DFT results

MACE-MPA-0 (machine-learned potential) gives LiNi4Sb2 (space group R-3m) a lowest Γ-point phonon frequency excluding acoustic modes (imaginary reported as negative) of 29.21 1/cm. WC gives Al5PAs2Sb2 (space group I-4m2) (remark: doubtful: it includes the strain energy of another functional's geometry) a ΔHf of -0.32 eV/atom. r2SCAN meta-GGA gives Ba2ZnBi2 (space group Ibam) (under uniaxial strain of -1.2% in the [010] direction) an average volume per atom of 37.7 Å³ per atom. Experiment gives unstrained Ba2ZnBi2 (Ibam) a volume of 36.96 Å³/atom (200 K, diffraction). DFT-LDA gives C5RuSe5 (space group C2/c) a reciprocal of the direction-averaged inverse hole effective mass of 1.079 m_0. HSE06 hybrid DFT predicts that SrCdYTaO6 (space group F-43m) has an average volume per atom of 13.9 Å³ per atom. optB88-vdW gives Ti2MoAl3 (space group Cmmm) (remark: doubtful: it includes the strain energy of another functional's geometry) a ΔHf of -0.34 eV/atom. MACE-MPA-0 (machine-learned potential) gives V4C2AsSe (space group P-6m2) an elastic stiffness constant C44 of 108.8 GPa, a polycrystalline Poisson's ratio ν (Hill average) of 0.247, a longitudinal acoustic velocity (polycrystalline average) of 6.529 km/s, a polycrystalline shear wave velocity of 3.785 km/s and an elastic-constant Debye temperature TD of 548.8 K. SevenNet-0 (machine-learned potential) gives Pt5Au3 (space group R-3m) a bulk modulus of 199 GPa. HISS gives TlSe-type InGaSe2 (space group I4/mcm) (+2.4% uniaxial strain along [110], other dimensions held) a computed smallest valence-to-conduction band gap at the same k-point of 0.521 eV, a ΔE vs. the undeformed cell of 1.981 meV atom⁻¹ and an applied uniaxial stress (σ > 0 for tension) of 0.994 GPa. PET-OMat-S (machine-learned potential) predicts that La4InSnGe4 (space group P4/m) has an average volume per atom of 26.6 Å³ per atom. r2SCAN meta-GGA gives HfCr4Al3 (space group P4/mmm) a magnetization M of 1.31 Bohr magnetons per atom. DFT (PBEsol) gives Pt5PbGe (space group P4/mmm) an elastic stiffness constant C33 of 276.8 GPa, an elastic stiffness constant C44 of 62.19 GPa, a polycrystalline Poisson's ratio ν (Hill average) of 0.358, a longitudinal acoustic velocity (polycrystalline average) of 4.022 km/s, a polycrystalline shear wave velocity of 1.893 km/s and an elastic-constant Debye temperature TD of 248.6 K. r2SCAN meta-GGA predicts that CaLaGaSn (space group Amm2) has a polycrystalline shear wave velocity of 2.453 km/s and an elastic-constant Debye temperature TD of 262.4 K. r2SCAN+rVV10 predicts that cinnabar-type mercury(II) selenide (space group P3_221) (+3.6% shear, axes [11-20] and [1-100]) has a reciprocal of the direction-averaged inverse hole effective mass of 0.797 m_0, a median of the optical transition energies of 3.696 eV, a ΔE vs. the undeformed cell of 1.622 meV atom⁻¹ and a shearing stress (τ) of 0.545 GPa. As measured, unstrained HgSe (zinc blende, F-43m) has a hole mass of 0.78 m_e (single value). AM05+SOC gives Cs4Sn2Cl4IBr3 (space group Amm2) an average electron effective mass of 0.25 m_0. DFT-LDA gives TiSn3SSe7 (space group P3m1) (at p = 3 GPa) an average volume per atom of 21.7 Å³ per atom.